Calculations on a sheet of SiS2 (two layers, parallel, S over a deeper S) with r2SCAN+D3(BJ) yield an adhesion energy between the two layers of 0.306 J/m².

With DFT (PBEsol), we obtain for hexagonal NiCoLa₂ (No. 187) (superlattice period 4 + 4) a ΔHf of -0.2 eV atom⁻¹.

Calculations on Zr4In2AlGa (Cmmm) (1 + 1 superlattice) with MACE-MPA-0 (machine-learned potential) yield a bulk modulus K of 98 GPa.

With OFR2, we obtain for Mo2AsP (Pmm2) (4 + 4 superlattice) an electronic DOS in a window of about ±0.4 eV centered on the Fermi energy of 0.453 states/eV per atom.

With DFT-LDA, we obtain for tetragonal Al₂YLaO₆ (No. 123) (superlattice period 1 + 1) an electron band mass of 0.48 m_e.

With MEAM (force field), we obtain for B2 NiMn (Pm-3m) a cell volume per atom of 12 Å^3/atom. Experiment gives it a volume of 13.23 Å³/atom (diffraction).

With DFT (PBEsol), we obtain for wurtzite CdS a cell volume per atom of 25 Å^3/atom. In the lab, it shows a volume of 25.12 Å³/atom (diffraction).

With r2SCAN meta-GGA, we obtain for ZrVPt4Ga2 (P-3m1) (2 + 2 superlattice) a cell volume per atom of 16 Å^3/atom.

Calculations on Rb2InGaAs2H2 (P3m1) (1 + 1 superlattice) with optB88-vdW (remark: doubtful: the gap is so narrow that the bands may be inverted) yield a harmonic average of the effective mass of holes over crystal directions of 0.158 m_e.

Calculations on tetragonal Ir₆FeCr (No. 123) (superlattice period 1 + 1) with WC yield a calculated energy gap of 0.0 eV.

With r2SCAN meta-GGA, we obtain for rhombohedral W₃Mo₃Ge₂ (No. 155) (superlattice period 1 + 1) a cell volume per atom of 15 Å^3/atom.

With EAM (force field), we obtain for tetragonal Cu₃Ti₂ (No. 139) a cell volume per atom of 14 Å^3/atom. Experiment gives Cu3Ti2 (I4/mmm) a volume of 13.77 Å³/atom (diffraction).

With DFT (PBEsol), we obtain for cubic Al₂PtIr (No. 225) (superlattice period 1 + 1) a cell volume per atom of 14 Å^3/atom.

Calculations on A15 V3Pd (Pm-3n) with DFT (PBEsol) yield a ΔHf of -0.2 eV atom⁻¹.

With HSE06 hybrid DFT, we obtain for hexagonal AlPdMg₂ (No. 194) a cell volume per atom of 18 Å^3/atom.

Calculations on hexagonal AlTi₃ (No. 194) with PBEsol+DMFT yield a highest long-lived on-site d-electron moment in the paramagnetic (PM) phase of 0.155 Bohr magnetons, a largest instantaneous d-electron local moment of 1.672 Bohr magnetons and a mass enhancement m*/m of 1.227.

With TM, we obtain for trigonal RuCoFeGe (No. 156) (superlattice period 3 + 3) a magnetic moment of 1.2 μB per atom. Experimentally, RuCoFeGe (F-43m) has a saturation moment per atom of 1.25 μB (5 K, isothermal magnetisation).

Calculations on a 2D slab of Ta₂CSeTe (bilayer, parallel stacking, Te over C) with r2SCAN+D3(BJ) yield a length of lattice vector a of 3.367 angstrom, a ⟨dNN⟩ of 2.431 angstrom, a thickness between the outermost atoms of 15.50 angstrom and a spacing d between monolayer centers in the bilayer of 9.464 angstrom.

Calculations on TaTiSi (P4/mbm) (1 + 1 superlattice) with r2SCAN meta-GGA yield a cell volume per atom of 16 Å^3/atom.

With r2SCAN meta-GGA, we obtain for LaCuSi (P63/mmc) an electronic DOS in a window of about ±0.4 eV centered on the Fermi energy of 0.521 states/eV per atom, an arithmetic mean of the Voigt and Reuss shear moduli of 47.71 GPa, a Young's modulus E in the Hill approximation of 120.9 GPa, an elastic stiffness constant C11 of 163.6 GPa, an elastic stiffness constant C12 of 44.20 GPa and an elastic stiffness constant C13 of 63.76 GPa.

With DFT-LDA, we obtain for trigonal Cu₂Pd₃Mg (No. 164) an electronic DOS in a window of about ±0.4 eV centered on the Fermi energy of 0.254 states/eV per atom.

With r2SCAN meta-GGA, we obtain for tetragonal Ba₄SbBiO (No. 107) a cell volume per atom of 37 Å^3/atom.

With r2SCAN meta-GGA, we obtain for hexagonal Co₃Nb₂Ge (No. 194) a ΔHf of -0.2 eV atom⁻¹.

Calculations on tetragonal Al₂IrCoBe₈ (No. 115) (superlattice period 2 + 2) with r2SCAN meta-GGA yield a median optical transition energy E_med of 2.977 eV.

With rVV10, we obtain for a sheet of Mg2Ga2S5 a calculated energy gap of 1.2 eV.

Calculations on TaNbCrMoC2 (P3m1) (1 + 1 superlattice) with DFT (PBEsol) yield an electronic DOS in a window of about ±0.4 eV centered on the Fermi energy of 0.454 states/eV per atom.

With MACE-MPA-0 (machine-learned potential), we obtain for tetragonal MoReB₂ (No. 119) (superlattice period 1 + 1) an arithmetic mean of the Voigt and Reuss shear moduli of 162.6 GPa, a Young's modulus E in the Hill approximation of 430.6 GPa, a highest Γ-point phonon frequency of the simulation cell of 598.7 cm-1, a νH of 0.324, an aggregate compressional wave velocity VP of 7.108 km s⁻¹ and a shear sound speed (polycrystalline) of 3.629 km s⁻¹.

Calculations on MgIr2CoC (P4/mmm) with r2SCAN meta-GGA (remark: doubtful) yield a magnetic moment of 0.3 μB per atom.

Calculations on orthorhombic CdMgTe₂ (No. 59) (superlattice period 4 + 4) with r2SCAN meta-GGA yield a density of 5.963 g/cm^3, a ⟨dNN⟩ of 2.988 angstrom, a length of lattice vector a of 4.253 angstrom, a unit-cell edge length b of 6.014 angstrom, a cell length c of 17.07 angstrom and a mean interatomic distance between cadmium and its 6 nearest neighbouring atoms of 3.034 angstrom.

Calculations on tetragonal Ni₂HfSi₂ (No. 139) with DFT (PBEsol) yield an electronic DOS in a window of about ±0.4 eV centered on the Fermi energy of 0.549 states/eV per atom.

With r2SCAN meta-GGA, we obtain for cubic Fe₃Ge (No. 223) a magnetic moment of 2.0 μB per atom. Measurements on Fe3Ge (ε (hexagonal), P63/mmc) find a saturation moment per atom of 1.65 μB.

Calculations on a 2D slab of NbSeTe (untwisted bilayer, Se facing a hollow of the other layer) with r2SCAN+D3(BJ) yield a calculated energy gap of 0.0 eV.